Calculated properties

crystal  space group  method  remark  result  experiment
InN (indium nitride)  F-43m  PBEsol+D3(BJ)  -  Vickers hardness (empirical model) 7.770 GPa; polycrystalline longitudinal elastic wave velocity vl 5.486 km/s; speed of sound (shear waves, polycrystal) 2.693 km/s; elastic Debye temperature θD 364.5 K  InN (P63mc): Vickers hardness = 11.2 GPa, Debye temperature = 660 K (298 K)
zincblende gallium arsenide  F-43m  GFN1-xTB (tight binding)  -  Vickers hardness (empirical model) 4.439 GPa; polycrystalline longitudinal elastic wave velocity vl 4.370 km/s; speed of sound (shear waves, polycrystal) 2.428 km/s; elastic Debye temperature θD 278.8 K  Knoop hardness = 7.35 GPa (50 g load), longitudinal speed of sound = 5.24 km/s, transverse speed of sound = 3.35 km/s (single crystal, 300 K, piezoelectrically active shear mode), Debye temperature = 360 K (zinc blende, calorimetric)
cubic gallium antimonide  -  PET-OMat-S+D3(BJ) (machine-learned potential)  -  Vickers hardness (empirical model) 4.643 GPa; polycrystalline longitudinal elastic wave velocity vl 4.029 km/s; speed of sound (shear waves, polycrystal) 2.360 km/s; elastic Debye temperature θD 254.1 K  microindentation hardness = 4.48 GPa, longitudinal speed of sound = 4.26 km/s (298 K), transverse speed of sound = 2.52 km/s, Debye temperature = 266 K (referred to 0 K)
c-boron arsenide  -  PET-MAD-S 1.6 (machine-learned potential)  -  Vickers hardness (empirical model) 18.06 GPa; polycrystalline longitudinal elastic wave velocity vl 7.451 km/s; speed of sound (shear waves, polycrystal) 4.796 km/s; elastic Debye temperature θD 655.4 K  microindentation hardness = 19 GPa, Debye temperature = 800 K (zincblende)
ordered In₀.₇₅Ga₀.₂₅N  P-43m  PET-OMAD-S (machine-learned potential)  -  Vickers hardness (empirical model) 9.082 GPa; polycrystalline longitudinal elastic wave velocity vl 5.710 km/s; speed of sound (shear waves, polycrystal) 2.979 km/s; elastic Debye temperature θD 407.9 K  -
diamond-cubic Ge  Fd-3m  CHGNet 0.3.0 (machine-learned potential)  -  Vickers hardness (empirical model) 0.325 GPa; polycrystalline longitudinal elastic wave velocity vl 3.490 km/s; speed of sound (shear waves, polycrystal) 0.653 km/s; elastic Debye temperature θD 77.18 K  microindentation hardness = 7.8 GPa, longitudinal speed of sound = 5.295 km/s (cubic, 0 K), transverse speed of sound = 3.1 km/s (293 K), Debye temperature = 360 K (diamond type)
3C-silicon carbide  F-43m  GFN1-xTB (tight binding)  -  Vickers hardness (empirical model) 20.74 GPa; polycrystalline longitudinal elastic wave velocity vl 11.46 km/s; speed of sound (shear waves, polycrystal) 6.819 km/s; elastic Debye temperature θD 1002 K  microindentation hardness = 2500 kgf/mm² (β, cubic), longitudinal speed of sound = 11.2 km/s (cubic), Debye temperature = 1200 K (3C); SiC (phase not stated): transverse speed of sound = 7.3 km/s
zincblende indium antimonide  F-43m  PET-OMat-S (machine-learned potential)  -  Vickers hardness (empirical model) 2.474 GPa; polycrystalline longitudinal elastic wave velocity vl 3.320 km/s; speed of sound (shear waves, polycrystal) 1.745 km/s; elastic Debye temperature θD 175.1 K  microindentation hardness = 217 kgf/mm² (zincblende, polycrystal), longitudinal speed of sound = 3.7 km/s, transverse speed of sound = 1.91 km/s (293 K), Debye temperature = 205 K
Sn₄C₃Ge  P-43m  MACE-MPA-0 (machine-learned potential)  -  Vickers hardness (empirical model) 5.775 GPa; polycrystalline longitudinal elastic wave velocity vl 4.920 km/s; speed of sound (shear waves, polycrystal) 2.462 km/s; elastic Debye temperature θD 307.1 K  -
zincblende Si₀.₅Ge₀.₅  -  GFN1-xTB (tight binding)  -  Vickers hardness (empirical model) 5.939 GPa; polycrystalline longitudinal elastic wave velocity vl 5.971 km/s; speed of sound (shear waves, polycrystal) 3.299 km/s; elastic Debye temperature θD 384.1 K  -
zinc-blende BP  F-43m  GFN1-xTB (tight binding)  -  Vickers hardness (empirical model) 20.38 GPa; polycrystalline longitudinal elastic wave velocity vl 10.88 km/s; speed of sound (shear waves, polycrystal) 6.824 km/s; elastic Debye temperature θD 978.0 K  Vickers hardness = 33 GPa (indentation), Debye temperature = 985 K
ordered InSb₀.₂₅P₀.₇₅  P-43m  SevenNet-l3i5 (machine-learned potential)  -  Vickers hardness (empirical model) 3.993 GPa; polycrystalline longitudinal elastic wave velocity vl 4.121 km/s; speed of sound (shear waves, polycrystal) 2.334 km/s; elastic Debye temperature θD 252.1 K  -
cubic diamond (carbon)  -  MACE-MPA-0 (machine-learned potential)  -  Vickers hardness (empirical model) 60.60 GPa; polycrystalline longitudinal elastic wave velocity vl 16.02 km/s; speed of sound (shear waves, polycrystal) 10.73 km/s; elastic Debye temperature θD 1951 K  Knoop hardness = 7000 kgf/mm² (diamond, natural), longitudinal speed of sound = 18.5 km/s (diamond, natural diamond), transverse speed of sound = 12.304 km/s (cubic, 0 K), Debye temperature = 2250 K (compiled low-temperature limit)
alpha-tin  -  PET-OMAD-S (machine-learned potential)  -  Vickers hardness (empirical model) 2.787 GPa; polycrystalline longitudinal elastic wave velocity vl 3.423 km/s; speed of sound (shear waves, polycrystal) 1.805 km/s; elastic Debye temperature θD 184.0 K  Debye temperature = 210 K (gray, calorimetric, low-temperature limit); Sn (I41/amd): Vickers hardness = 5 kgf/mm² (typical value), longitudinal speed of sound = 3.32 km/s (298 K), transverse speed of sound = 1594 m/s (293 K)
In₄P₃N  P-43m  DFT-PBE  -  Vickers hardness (empirical model) 4.926 GPa; polycrystalline longitudinal elastic wave velocity vl 4.745 km/s; speed of sound (shear waves, polycrystal) 2.555 km/s; elastic Debye temperature θD 296.4 K  -
silicon-I  -  spline MEAM (force field)  -  Vickers hardness (empirical model) 7.277 GPa; polycrystalline longitudinal elastic wave velocity vl 8.388 km/s; speed of sound (shear waves, polycrystal) 4.548 km/s; elastic Debye temperature θD 556.5 K  Knoop hardness = 1150 kgf/mm² (cubic, 298 K), longitudinal speed of sound = 9.04 km/s, transverse speed of sound = 5.33 km/s, Debye temperature = 645 K (cubic, single crystal)
cubic gallium nitride  -  PET-OMat-S (machine-learned potential)  -  Vickers hardness (empirical model) 16.00 GPa; polycrystalline longitudinal elastic wave velocity vl 7.204 km/s; speed of sound (shear waves, polycrystal) 4.233 km/s; elastic Debye temperature θD 614.3 K  Knoop hardness = 1830 kgf/mm² (zincblende); GaN (P63mc): longitudinal speed of sound = 7.799 km/s (single crystal, average of measured single-crystal elastic constants), transverse speed of sound = 4.444 km/s (single crystal, average of measured single-crystal elastic constants), Debye temperature = 600 K (298 K)
Ge₅C₃  P-43m  DFT (LDA)  -  Vickers hardness (empirical model) 14.94 GPa; polycrystalline longitudinal elastic wave velocity vl 6.873 km/s; speed of sound (shear waves, polycrystal) 4.127 km/s; elastic Debye temperature θD 560.5 K  -
zincblende germanium carbide  -  MACE-MPA-0 (machine-learned potential)  -  Vickers hardness (empirical model) 17.34 GPa; polycrystalline longitudinal elastic wave velocity vl 7.665 km/s; speed of sound (shear waves, polycrystal) 4.494 km/s; elastic Debye temperature θD 641.5 K  -
willemite-II Si3N4  I-43d  MACE-MPA-0 (machine-learned potential)  -  Vickers hardness (empirical model) 23.07 GPa; polycrystalline longitudinal elastic wave velocity vl 11.65 km/s; speed of sound (shear waves, polycrystal) 6.690 km/s; elastic Debye temperature θD 1036 K  Si3N4 (P63/m): Vickers hardness = 20 GPa (load 5 N); Si3N4 (amorphous): Debye temperature = 985 K; Si3N4 (phase not stated): longitudinal speed of sound = 10800 m/s (ceramic), transverse speed of sound = 6.25 km/s (ceramic)
ordered Sn₀.₁₂₅Si₀.₈₇₅  P-43m  PET-OMat-S (machine-learned potential)  -  Vickers hardness (empirical model) 7.671 GPa; polycrystalline longitudinal elastic wave velocity vl 7.014 km/s; speed of sound (shear waves, polycrystal) 4.137 km/s; elastic Debye temperature θD 486.7 K  -
wurtzite aluminum antimonide  P6₃mc  DFT-PBE  -  Vickers hardness (empirical model) 4.300 GPa; speed of sound (shear waves, polycrystal) 2.632 km/s; elastic Debye temperature θD 280.2 K  AlSb (F-43m): Knoop hardness = 4 GPa, transverse speed of sound = 2.84 km/s; AlSb (zincblende, F-43m): Debye temperature = 292 K (300 K)
In4AsN3  P-43m  RPBE  -  Vickers hardness (empirical model) 5.420 GPa; polycrystalline longitudinal elastic wave velocity vl 4.653 km/s; speed of sound (shear waves, polycrystal) 2.447 km/s; elastic Debye temperature θD 300.4 K  -
ordered GaSb₀.₂₅As₀.₇₅  P-43m  DFT-PBEsol  doubtful  Vickers hardness (empirical model) 3.754 GPa; polycrystalline longitudinal elastic wave velocity vl 4.199 km/s; speed of sound (shear waves, polycrystal) 2.150 km/s; elastic Debye temperature θD 248.1 K  -